Simulation summary

[hybrid DFT (HSE06)] K2OsZnC6N6 (space group Fm-3m): computed smallest direct gap = 5.037 eV, median energy of the optical transitions = 9.845 eV
[HISS] HgZn3STe3 (space group R3m), on the lattice of HgCd3STe3: computed smallest direct gap = 0.667 eV
[HLE16] AuPO4 (space group C2/c, monoclinic): computed smallest direct gap = 1.491 eV
[evGW0@r²SCAN] Sn3ZrS6Se2 (space group C2/m, monoclinic): computed smallest direct gap = 1.327 eV
[evGW0@PBEsol] SrCaZrPbO6 (space group R3), +0.8% uniaxial strain along [1-100]: computed smallest direct gap = 3.913 eV
[HSEsol] LuLaSe3 (space group Pnma, orthorhombic): computed smallest direct gap = 2.757 eV
[B3LYP] Rb2PtSe2 (space group Immm), +3.6% biaxial strain in the (100) plane: computed smallest direct gap = 2.839 eV, energy relative to the unstrained cell = 12.10 meV/atom, mean in-plane stress, positive in tension = 1.599 GPa
[hybrid DFT (HSE06)] Al2BaO4 (space group C2, monoclinic), uniaxial strain ε = -2.4% along [001]: computed smallest direct gap = 6.065 eV [experimental value: Al2BaO4 (P63): optical gap 6.5 eV (roughly, at 10 K, by ultraviolet excitation spectroscopy, on a powder)]
[DFT-PBEsol] GeSi5 (space group Imm2, orthorhombic): computed smallest direct gap = 0.917 eV
[HSE12s] antiperovskite Sr3NSb, under biaxial strain of -3% in the (001) plane, other dimensions fixed: computed smallest direct gap = 0.728 eV [experimental value: unstrained Sr3NSb (Pm-3m): band gap 1.15 eV (powder, diffuse reflectance)]
[hybrid DFT (HSE06)] Sn3HfS6Se2 (space group R-3m, rhombohedral): computed smallest direct gap = 1.448 eV
[hybrid DFT (HSE06)] ZnCa4O5 (space group I4, tetragonal): computed smallest direct gap = 4.910 eV
[hybrid DFT (HSE06)] Ra4S3O (space group C2/m, monoclinic): computed smallest direct gap = 2.942 eV
[evGW@r²SCAN] NaAgF6 (space group R-3), -1% uniaxial strain along [1-100]: computed smallest direct gap = 6.780 eV
[hybrid DFT (HSE06)] Al4BAs3Sb2 (space group Cm, monoclinic), cell parameters taken from Ga4BAs3Sb2: computed smallest direct gap = 1.339 eV
[HISS+SOC] InMgAgS3 (space group Cm, monoclinic): computed smallest direct gap = 2.346 eV